First-principles data

r2SCAN+D3(BJ)-ATM gives ZrTiHf$_{2}$O$_{8}$ (C222) a volume per atom of 13 Å3/atom.
DFT (PBEsol) gives Na$_{2}$Ta$_{2}$SeS$_{3}$ (P3m1) a hole effective mass (harmonic mean over directions) of 0.641 m₀, an arithmetic mean of the Voigt and Reuss shear moduli of 52.36 GPa, a VRH Young's modulus of 129.5 GPa, an elastic stiffness c11 of 175.2 GPa and an elastic stiffness c12 of 47.92 GPa.
PET-OMAD-S (machine-learned potential) predicts that InB$_{4}$P$_{4}$Sb (I$\bar{4}$) has a volume per atom of 15 Å3/atom.
DFT (PBEsol) predicts that In3BAs3Sb (Pm) has a formation enthalpy of 0.1 eV atom⁻¹.
SG4 gives In$_{5}$GaAs$_{2}$Sb$_{4}$ (P3m1) a volume per atom of 31 Å3/atom.
LAK gives Sr3CaSe8 (P2) (+2.4% uniaxial strain along [001]) a computed direct band gap of 1.182 eV.
DFT (PBEsol) gives CdHgZn$_{2}$Se$_{4}$ (Cm) (+1% uniaxial strain along [100]) a volume per atom of 25 Å3/atom.
DFT (PBEsol) predicts that Be3Zn5S7Se (P3m1) has an elastic-constant Debye temperature T$_{D}$ of 407.4 K.
GFN1-xTB (tight binding) gives ordered AgBr$_{0.2}$I$_{0.8}$ (I4/mmm) (-2% biaxial strain in the (110) plane) a volume per atom of 28 Å3/atom.
r2SCAN+D3(BJ) gives WMoS4 (P-6m2) (-3% uniaxial strain along [11-20], other dimensions held) a strain energy of 13.74 meV/atom and a uniaxial stress (+ tensile, − compressive) of -8.312 GPa.
DFT-LDA predicts that tungsten(IV) telluride (R3m) (+3% biaxial strain in the (0001) plane) has a volume per atom of 25 Å3/atom.
r2SCAN meta-GGA predicts that Cd$_{2}$Hg$_{4}$Te$_{3}$SSe$_{2}$ (P1) has an average distance between Te and its 4 nearest neighbours of 2.832 Å.
r2SCAN+rVV10 gives Ta$_{4}$MoC$_{4}$ (I4/m) a formation enthalpy of -0.7 eV atom⁻¹.
PET-OMAD-S (machine-learned potential) predicts that Cd2Hg2SSeTe2 (Cmm2) has a lowest optical phonon frequency at Γ (imaginary shown as negative) of 14.04 cm^-1.
DFT (PBEsol) predicts that Hg2SnSiP4 (I-4) has a conduction-band effective mass of 0.04 m₀.
r2SCAN+D3(BJ) predicts that Ca$_{2}$YS$_{3}$ (P$\bar{3}$m1) (+1.5% uniaxial strain along [0001]) has a near-Fermi-level density of states (DOS, window half-width ≈ 0.2 eV) of 0.213 states/eV per atom, a strain energy of 1.539 meV/atom and a uniaxial stress (+ tensile, − compressive) of 1.523 GPa.
PET-OMat-S (machine-learned potential) gives 4H-zinc monosulfide an average lattice thermal conductivity at 300 K of 26.87 W/m·K, an in-plane (⊥ c) lattice thermal conductivity at 300 K of 27.79 W/m·K, a κ$_{ph}$ ∥ c at 300 K of 25.04 W/m·K and a direction-averaged lattice contribution to the thermal conductivity at 300 K with every element isotopically pure of 29.11 W/m·K. In experiments on ZnS (F-43m), the thermal conductivity is 27 W/(m K) (300 K). In experiments on ZnS (phase not stated), the thermal conductivity is 26.5 W/(m K) (273 K). In experiments on ZnS (wurtzite, P63mc), the thermal conductivity is 27 W/(m K) (in the basal plane).
HSE06 hybrid DFT predicts that ZnScSe$_{2}$ (R$\bar{3}$m) has a volume per atom of 21 Å3/atom.
DFT (PBEsol) gives TaAu$_{2}$ (P2$_{1}$/m) a near-Fermi-level density of states (DOS, window half-width ≈ 0.4 eV) of 0.593 states/eV per atom and a highest zone-center phonon frequency of the computed cell of 164.7 cm^-1.
DFT (PBEsol) predicts that Sr4SeTeS2 (Cmmm) (remark: doubtful) has a conduction-band effective mass of 0.35 m₀.
BEEF-vdW gives Pd$_{5}$Ni (P4/mmm) (remark: without LO-TO splitting) a highest-frequency Γ mode without LO–TO splitting of 222 cm^-1.
PET-OMat-S+D3(BJ) (machine-learned potential) gives AuGaTe$_{2}$ (I$\bar{4}$2d) a volume per atom of 30 Å3/atom.
HISS gives MnCo$_{4}$Ga$_{3}$ (R$\bar{3}$m) (-2.4% biaxial strain in the (0001) plane) a near-Fermi-level density of states (DOS, window half-width ≈ 0.2 eV) of 0.317 states/eV per atom, a spin polarisation in the vicinity of the Fermi level of -43.21 % and a maximum local spin moment of 4.118 μ_B.
SevenNet-l3i5+D3(BJ) (machine-learned potential) gives lithium zinc orthophosphate (I$\bar{4}$) a volume per atom of 12 Å3/atom. Experiment gives LiZnPO4 (Cc) a volume of 12.02 Å³/atom (diffraction).
r2SCAN+D3(BJ)-ATM gives MgVI$_{4}$ (P2/m) a computed bandgap energy of 2.0 eV.
r2SCAN meta-GGA predicts that YAgSeTe (R-3m) has a computed bandgap energy of 1.9 eV.
DFT (PBEsol) predicts that Ti$_{2}$Ni$_{3}$Pd$_{3}$ (C222) (remark: doubtful: it relaxed to a cell whose proportions differ from the given one's by over 8%) has a volume per atom of 13 Å3/atom.
DFT (PBEsol) gives CsYIn$_{2}$Br$_{3}$Cl$_{3}$ (P1) a transverse sound velocity v$_{t}$ of the polycrystalline aggregate of 0.812 km s⁻¹ and an elastic-constant Debye temperature T$_{D}$ of 82.33 K.
SevenNet-0 (machine-learned potential) predicts that Si2MoWO10 (P-1) has an elastic-constant Debye temperature T$_{D}$ of 429.4 K.
HSE06 hybrid DFT gives BaLi$_{2}$Te$_{2}$ (I4/mmm) a volume per atom of 28 Å3/atom.
HSE06 hybrid DFT gives L12 CrPt$_{3}$ a volume per atom of 15 Å3/atom. In the lab, it shows a volume of 14.52 Å³/atom (diffraction).
HSE06 hybrid DFT predicts that ScZrInGa (P4mm) (remark: doubtful: it includes the strain energy of another functional's geometry) has a formation enthalpy of -0.5 eV atom⁻¹.